Computed values

HSE06 hybrid DFT run on SrAgBiSe3 in P21/m finished: calculated band gap = 1.56 eV
r2SCAN meta-GGA run on Al2RuCu in P4/mmm, (1,1) superlattice finished: calculated band gap = 0.00 eV
BLYP run on Zr3Cd in I4/mmm finished: calculated band gap = 0.00 eV
RS-DDH run on HgZnBa2O4 in P2/m, (1,1) superlattice finished: calculated band gap = 4.88 eV
revTPSS run on Cd4S2SeTe in I-4 finished: calculated band gap = 0.89 eV
r2SCAN meta-GGA run on LaSO in Cmce finished: calculated band gap = 1.86 eV; vs experiment: band gap 2.56 eV (powder, diffuse reflectance)
HSE12 run on Pt2Pd2Fe3Co3 in Pmm2, 1 + 1 superlattice finished: calculated band gap = 0.00 eV
HSE03 run on CoRuIrMgC in Pmmm, (3,3) superlattice finished: calculated band gap = 0.00 eV